First-principles data

| compound | space group | case | method | remark | result | experiment |
|---|---|---|---|---|---|---|
| Ti₂MoPt | P4/mmm | - | r2SCAN | - | formation energy per atom -0.66 eV per atom | - |
| FeCo₄Ni₄ | I4/mmm | - | PBEsol | - | computed energy band gap 0.00 eV | - |
| NpAl3 | Pm-3m | - | LDA+SOC | not the ground state | net magnetization 0.79 Bohr magnetons per atom | - |
| C₁₈H₈N₄O₂ | C2/m | 1 GPa | HSE06+D3(BJ) | - | computed energy band gap 2.73 eV | - |
| SrPt3B | P4mm | on the lattice of CaPt3B | PBEsol | - | bulk modulus B_0 208 GPa | - |
| MnRu₃Ga₄ | P4/mmm | - | r2SCAN | - | computed energy band gap 0.00 eV | - |
| Lu₂Co₃NiSi₄ | I2₁2₁2₁ | - | HSE06 | - | computed energy band gap 0.00 eV | - |
| Ga2SeS | Cm | - | rev-vdW-DF2 | - | CBM effective mass 0.27 mₑ | - |
| YAu₅Al₂ | I4/mmm | - | r2SCAN | - | density of states N(E) averaged over approximately E_F ± 0.2 eV 0.351 states/eV per atom | - |
| Rb2HgSnSe4 | I-42m | - | LDA | - | Debye temperature (elastic) 172.3 K | - |
| uranium diarsenide | P4/nmm | - | rVV10 | - | computed energy band gap 0.00 eV | band gap = 0 eV (a metal, no gap) |
| Cr6Al2GaB6 | C2/m | +3% biaxial strain in the (100) plane | PBEsol | - | atomic volume 9.7 Å3/atom | - |